RPA@r2SCAN predicts that trigonal MnMgF₆ (P312) (remark: doubtful: it includes the strain energy of another functional's geometry) has a formation energy from the elements of -2.91 eV/atom.

DFT-LDA predicts that alpha-nitrogen (Pa-3) (at 2 GPa) (remark: doubtful: the result may owe much to the strain of another method's geometry) has a calculated minimum direct band gap of 6.749 eV. When N2 (Pa-3) is measured, the optical gap is 8.5 eV (film, 6 K, VUV absorption).

SCAN predicts that cubic perovskite VPbO₃ has a net magnetization of 0.20 μ_B/atom.

GGA-PBEsol predicts that tetragonal PbRhIrSc₃ (I4/mmm) (I4/mmm order with 100% unlike pairs) has a formation energy from the elements of -0.81 eV/atom.

SCAN gives monoclinic In₄Rh₂YLa (C2/m) (at 1.5 GPa) a DOS within ~0.4 eV of EF of 0.459 states/eV per atom.

PET-MAD-S 1.6+D3(BJ) (machine-learned potential) predicts that Sr6Ca6SnSi5 (P-6) (+1.5% biaxial strain in the (0001) plane, other dimensions held) has a strain energy Es of 3.882 meV per atom and a mean in-plane normal stress in the tension-positive convention of 1.312 GPa.

BEEF-vdW gives hexagonal ZrIn₂C (P6₃/mmc) a bulk modulus B0 of 88 GPa.

r²SCAN gives monoclinic Sr₂GeTe₄ (P2₁/m) (on the lattice of Ba2GeTe4) a calculated minimum direct band gap of 0.761 eV.

HSE gives orthorhombic RbCs₃OI₂ (Immm) a calculated minimum direct band gap of 1.980 eV.

PET-MAD-S 1.6 (machine-learned potential) predicts that PtSeS (P2/m) (P2/m order with 67% unlike pairs) (remark: doubtful: it includes the strain energy of another functional's geometry) has a formation energy from the elements of -0.47 eV/atom.

DFT-LDA gives trigonal SnSi₅CGe₅ (P3m1) a DOS within ~0.4 eV of EF of 0.123 states/eV per atom.

GGA-PBEsol gives rhombohedral rubidium azide (R-3m) a Hill-averaged shear modulus GH of 3.90 GPa, a VRH-averaged elastic modulus E of 10.82 GPa, a second-order elastic constant C11 of 19.59 GPa, a second-order elastic constant C12 of 9.49 GPa and a second-order elastic constant C13 of 14.44 GPa.